Calculated properties

DFT-r2SCAN gives Cs2SrCl4 (space group #139) a net magnetization of 0.00 Bohr magnetons per atom.
DFT-PBEsol predicts that MgNbFe4 (space group #216) has a maximum local magnetic moment of 1.60 Bohr magnetons, a volume magnetization μ0M of 0.87 T, a magnitude of the spin polarization at the Fermi level of 8 % and an energy of the lowest non-ferromagnetic order relative to the ferromagnetic state of 61 meV per magnetic atom.
DFT-PBEsol predicts that UNiAs2 (space group #129) has a V/N of 17.1 Å³ per atom.
the study of a defect (r²SCAN+rVV10, against HSE06's band edges) gives a substitutional Ge impurity at the S site in Ag2Ga2Te3S (space group #5) a ΔHf of the defect at EF = E_VBM + Eg/2 in its most favorable growth limit of 1.53 eV and a ΔHf of the defect at EF = E_VBM + Eg/2 on its energetically preferred site, in its most favorable growth limit of 1.53 eV.
DFT-r2SCAN predicts that Zr6In2N (space group #225) has a formation energy per atom of -0.64 eV atom⁻¹.
DFT-r2SCAN gives the (111) surface of Li2In2SiS6 (space group Cc) a γ_surf of 0.43 J/m^2.
DD-r²SCANH with spin-orbit coupling gives cesium tetramolybdate (space group #2) a smallest vertical gap relative to the band gap Eg, both from DD-r2SCANH of 0.01 eV.
RPBE gives the (100) surface of NdSbSe (space group Pnma) a RPBE adsorption energy of N of 2.26 eV.
r²SCAN+rVV10 gives the (20-1) surface of Zr2CuSi2 (space group #12) a γ_surf of 2.26 J/m^2.
DFT-r2SCAN predicts that the (011) surface of Ga3SiCN3 (space group Pm) (remark: may be polar) has a γ_surf of 2.11 J/m^2.
DFT-r2SCAN gives Ti16GeSi31 (space group #5) a formation energy per atom of -0.52 eV atom⁻¹.
DFT-r2SCAN gives the (223) surface of HfNb6Mo2 (space group #12) a γ_surf of 2.60 J/m^2.
DFT-r2SCAN predicts that the (101) surface of HfZrIr (space group #69) has a work function Φ of 3.90 eV.
When Lu5Si3 (P63/mcm) is measured, the volume is 22.35 Å³/atom (diffraction). DFT-r2SCAN predicts that Lu5Si3 (space group P63/mcm) has a V/N of 22.2 Å³ per atom.
a learned potential, on slabs that it relaxed and DFT didn't gives Mn5O8 (space group #12) a weighted surface energy ⟨γ⟩ from the Wulff construction (slabs optimised with an ML potential, not with DFT) of 1.16 J/m^2, an area fraction of the dominant facet family in the Wulff shape (MLIP-relaxed slabs, no DFT relaxation) of 28 %, a flatness of the Wulff construction from slabs optimized with a machine-learned interatomic potential and not with DFT of 1.109, an equilibrium crystal shape (ECS) elongation from MLFF-relaxed slabs without DFT relaxation of 1.13 and an ECS sphericity from MLFF-relaxed slabs without DFT relaxation of 0.93.
r²SCAN+rVV10 gives Sb2O(SO4)2 (space group #92) an elongation of the equilibrium crystal habit of 1, an equilibrium morphology flatness of 2.032, a percentage of total facet area from the dominant form in the equilibrium morphology of 54 %, a Wulff-averaged surface energy of 0.45 J/m^2, an E_f of a 5 nm nanoparticle of -1.398 eV atom⁻¹ and a sphericity of the equilibrium crystal shape of 0.85.
the study of a defect (r²SCAN, against HSE06's band edges) gives a substitutional vanadium impurity at the Cu site in Cu2ZnSiSe2S2 (space group #5) a ΔHf of the defect at EF = E_VBM + Eg/2 in its most favorable growth limit of 2.22 eV.
DFT-r2SCAN gives Sc2Rh5SiB2 (space group #127) a density of 8.44 g/cm^3, a signed distance to the hull of all other phases (positive above) of -71 meV atom⁻¹, an E_coh of 6.20 eV atom⁻¹ and a total density of states (TDOS) at EF of 0.20 per eV per atom.
DFT-r2SCAN predicts that the (11-1) surface of LiSb3O8 (space group C2/c) has a γ_surf of 1.37 J/m^2.
DFT-r2SCAN predicts that NbMn2Ni9 (space group #123) (remark: the magnetic order is undecided) has a net magnetization of 0.94 Bohr magnetons per atom.
DFT-r2SCAN predicts that the (131) surface of LaMg4Al2 (space group Cmmm) has a work function Φ of 3.88 eV.
DFT-r2SCAN predicts that the (103) surface of Nd5Ir2Pb (space group #140) has a γ_surf of 0.95 J/m^2.
DFT-HSE06 predicts that GeSiS4 (space group I-4) has a net magnetization of 0.00 Bohr magnetons per atom.
r²SCAN+D4 predicts that Nb5Se2 (space group #139) has a net magnetization of 0.00 Bohr magnetons per atom.
r²SCAN+rVV10 gives Cu2GaSe3 (space group #9) a V/N of 21.0 Å³ per atom.
DFT-HSE06 predicts that tetragonal scheelite bismuth vanadate (space group #88) has a calculated band-gap energy of 3.24 eV.
DFT-r2SCAN predicts that Mo5GeB2 (space group #140) has a net magnetization of 0.00 Bohr magnetons per atom.
As measured, (As3S4)(AsF6) (Pbcm) has a volume of 19.96 Å³/atom (diffraction). r²SCAN+rVV10 gives (As3S4)(AsF6) (space group Pbcm) a V/N of 19.1 Å³ per atom.
DFT-HSE06 gives Mg2Ga2Te5 (space group #164) a calculated band-gap energy of 0.76 eV.
DFT-r2SCAN predicts that Ti3ON (space group #12) has an E_surf for the lowest-energy termination of the most easily formed face of 1.55 J/m^2 and a work function of the most stable termination of the lowest-energy surface of 2.93 eV.
DFT-r2SCAN gives Sr2AuSb (space group Fm-3m) (remark: with spin-orbit coupling) a signed distance to the hull of all other phases (positive above) of 33 meV atom⁻¹.
DFT-HSE06 gives Y6WO12 (space group #148) a calculated band-gap energy of 4.56 eV.